Calculated properties

Q: What does DFT (PBEsol) give for Li2FeSiO4 [Amm2]?
A: The ρ is 3.283 g/cm³, the average nearest-neighbor distance is 1.769 angstrom, the a is 6.178 angstrom, the lattice parameter b is 6.173 angstrom, the c-axis lattice parameter is 8.584 angstrom and the mean distance between the iron site and the 4 closest atoms is 1.987 angstrom.

Task: estimate the r2SCAN meta-GGA result for GaAl2P3 [Imm2].
Answer: reciprocal of the direction-averaged inverse hole effective mass 0.319 mₑ

Task: estimate the PBE+D3(BJ) result for ZrCl4 [P2/c].
Answer: cell volume per atom 27.6 A^3/atom
Experiment gives ZrCl4 (P2/c) a volume of 27.82 Å³/atom (diffraction).

Q: What does rVV10 give for PbTiTe3 [R3m]?
A: The average DOS within approximately ±0.2 eV of the Fermi level is 0.536 states/eV per atom.

Q: What does SevenNet-0 (machine-learned potential) give for RuNi3Ge3Si [Pm] (remark: doubtful: it relaxed to a cell whose proportions differ from the given one's by over 8%)?
A: The GH is 29.55 GPa, the E_Hill is 83.07 GPa, the VRH Poisson's ratio is 0.406, the polycrystalline longitudinal sound velocity is 4.838 km s⁻¹, the polycrystalline transverse sound velocity is 1.927 km s⁻¹ and the Debye temperature (elastic) is 272.0 K.

Q: What does DFT (PBEsol) give for ScGaO3 [R3c]?
A: The cell volume per atom is 10.7 A^3/atom.

Q: What does PET-MAD-S 1.6+D3(BJ) (machine-learned potential) give for ordered Hg0.5Zn0.5Se0.5Te0.5 [R3m]?
A: The incompressibility is 48 GPa.

Task: estimate the DFT (PBE) result for Co2C [Pnnm].
Answer: maximum distance from C to its first-shell neighbors 1.899 angstrom

Task: estimate the PBE+D3(BJ) result for ordered Zr0.5Ti0.5NBr [Pmm2].
Answer: wavenumber of the lowest-lying optical phonon at the Brillouin zone centre (negative if imaginary) 51.89 1/cm

Q: What does DFT (PBEsol) give for Ni2SO [P4/mmm] (remark: doubtful)?
A: The average DOS within approximately ±0.2 eV of the Fermi level is 0.825 states/eV per atom and the Fermi-surface average of vF is 4.646 10⁵ m/s.

Q: What does DFT-LDA give for BaZn2P2 [P-3m1]?
A: The formation energy from the elements is -0.68 eV atom⁻¹.

Task: estimate the DFT-LDA result for HfGe4SiN8 [R3m] ((10-10) in-plane biaxial strain of +0.8%).
Answer: theoretical Eg^dir 1.757 eV

Task: estimate the PET-OMAD-S (machine-learned potential) result for hexagonal K3Sb (pressure: 4 GPa).
Answer: cell volume per atom 33.7 A^3/atom
In experiments on K3Sb (P63/mmc) at ambient pressure, the volume is 42.02 Å³/atom (diffraction).

Q: What does r2SCAN+rVV10 give for WSSe [P-6m2]?
A: The theoretical Eg^dir is 0.988 eV.
Measurements on WSSe (alloy, P63/mmc) find an optical gap of 1.77 eV (1 layer, micro-photoluminescence peak).

Q: What does DFT-LDA give for CuIn4GaS8 [F-43m]?
A: The average DOS within approximately ±0.4 eV of the Fermi level is 0.066 states/eV per atom, the GH is 29.84 GPa, the E_Hill is 80.12 GPa, the single-crystal elastic constant C11 is 107.6 GPa, the single-crystal elastic constant C12 is 73.44 GPa and the single-crystal elastic constant C44 is 43.38 GPa.

Q: What does DFT (PBEsol) give for TiVO4 [Pc] (uniaxial ε_[010] = -2.25%, ε⊥ = 0) (remark: doubtful: the cell's symmetry or starting geometry may have kept it from a lower structure)?
A: The average nearest-neighbor distance is 1.901 angstrom, the shortest bond length from Ti to its first coordination sphere is 1.935 angstrom and the maximum distance from Ti to its first-shell neighbors is 1.960 angstrom.

Task: estimate the DFT (PBE) result for a free-standing 2D crystal of In2SSeTe (remark: doubtful).
Answer: WF 5.69 eV

Q: What does DFT (PBE) give for Sc2In2AlN5 [R3m] (remark: doubtful: it includes the strain energy of another functional's geometry)?
A: The formation energy from the elements is -0.84 eV atom⁻¹.

Q: What does SevenNet-l3i5 (machine-learned potential) give for SnSi11 [R3] ((0001) in-plane biaxial strain of +1.5%)?
A: The cell volume per atom is 21.9 A^3/atom.

Task: estimate the DFT (PBEsol) result for Ti3C2Si MAX phase (+2.4% biaxial strain parallel to (0001), zero out-of-plane strain).
Answer: average DOS within approximately ±0.4 eV of the Fermi level 0.313 states/eV per atom, strain-induced change in total energy 18.96 meV atom⁻¹ and mean in-plane stress σ∥ (positive = tensile) 10.38 GPa

Q: What does DFT (PBEsol) give for TiSiO4 [I41md]?
A: The formation energy from the elements is -2.86 eV atom⁻¹.

Q: What does SCAN give for Ru6Ge2Si [P-6]?
A: The cell volume per atom is 13.8 A^3/atom.

Q: What does GW (G0W0@PBE) give for NaBrF2 [R-3m]?
A: The theoretical bandgap energy is 6.35 eV.

Task: estimate the PET-OMat-S (machine-learned potential) result for TiHf2Si6 [C222].
Answer: incompressibility 132 GPa